Computed values

r²SCAN+U predicts that Fe$_{3}$F$_{8}$ (iron fluoride) (space group P-1) has a volume of 13 Å³/atom.
In experiments on Cs2AgSbCl6 (Fm-3m), the volume is 30.32 Å³/atom (213 K, diffraction). DFT-HSE06 predicts that double perovskite Cs2AgSbCl6 (space group Fm-3m) has a volume of 31 Å³/atom.
DFT-r2SCAN gives ScW2Re2B5 (space group Cmcm) a computed band gap of 0.0 eV.
DFT-PBE predicts that LiLa$_{2}$FeO$_{6}$ (lithium lanthanum iron oxide) (space group R-3) has a net moment of 0.0 μB/atom.
DFT-r2SCAN gives PbHf2O6 (space group P42/mnm) a net moment of 0.0 μB/atom.
DFT-PBE gives AuTaTe$_{3}$ (gold tantalum telluride) (space group Cmcm) a volume of 26 Å³/atom.
r²SCAN+D4 predicts that NSO3F3 (space group P1) has a volume of 14 Å³/atom.
DFT-PBE gives HfMoSi (hafnium molybdenum silicide) (space group P-62m) a volume of 17 Å³/atom.
In experiments on HfO2 (phase not stated), the band gap is 5.8 eV (approximate value). DFT-PBE gives fluorite HfO$_{2}$ a computed band gap of 3.8 eV.
DFT-r2SCAN gives the Gd-Pd-Al compound GdPdAl$_{2}$ (space group Cmcm) a volume of 19 Å³/atom.
DFT-r2SCAN gives LiBa$_{2}$Fe$_{2}$N$_{3}$ (lithium barium iron nitride) (space group C2/c) an energy of formation of -0.7 eV/atom.
DFT-r2SCAN predicts that Li$_{2}$BaF$_{4}$ (lithium barium fluoride) (space group Ama2) has a net moment of 0.0 μB/atom.
DFT-r2SCAN gives KInZrS$_{4}$ (potassium indium zirconium sulfide) (space group P2$_{1}$/m) an energy to give off solid S of 0.94 eV per S atom and a mass that the first step gives off as S of 3.0 %.
DFT-r2SCAN predicts that LiAcTiO$_{4}$ (lithium actinium titanium oxide) (space group P4/nmm) has a volume of 13 Å³/atom.
DFT-r2SCAN gives TiNi$_{2}$ZnSb$_{2}$ (titanium nickel zinc antimonide) (space group R3m) an energy of formation of -0.5 eV/atom.
As measured, YBi (Fm-3m) has a formation enthalpy of -44 kcal/mol (NaCl type). the RPA on formation and cohesion (on PBEsol's orbitals) gives rock-salt YBi (space group Fm-3m) a formation energy by the RPA of -1.08 eV per atom and a cohesive energy by the RPA of 4.35 eV per atom.
When NaN3 (R-3m) is measured, the formation enthalpy is 21.25 kJ/mol (298 K). DFT-r2SCAN predicts that β-NaN$_{3}$ has an energy of formation of -0.1 eV/atom.
r²SCAN+D4 predicts that (PCl$_{3}$)(P$_{4}$O$_{10}$) (space group R3) has a density of 2.08 g/cm³ and an energy above competing phases of 76 meV/atom.
In experiments on Rb3As7 (P21/c), the volume is 33.38 Å³/atom (diffraction). r²SCAN+rVV10 gives Rb$_{3}$As$_{7}$ (rubidium arsenide) (space group P2$_{1}$) a volume of 33 Å³/atom.
DFT-PBEsol gives ScSn$_{2}$NbO$_{6}$ (scandium tin niobium oxide) (space group Imm2) a density of 5.68 g/cm³.
r²SCAN+U gives LiCo2O4 (space group I41/amd) an energy of formation of -1.4 eV/atom.
DFT-r2SCAN predicts that KFeP (potassium iron phosphide) (space group P6$_{3}$/mmc) has an energy of formation of -0.3 eV/atom.
r²SCAN+U gives Na$_{2}$Ca$_{3}$V$_{2}$F$_{12}$ (sodium calcium vanadium fluoride) (space group Cm) a volume of 14 Å³/atom.
In the lab, LiAlO2 (P41212) shows a volume of 10.52 Å³/atom (diffraction). DFT-HSE06 predicts that alpha-LiAlO$_{2}$ (space group R-3m) has a volume of 8 Å³/atom.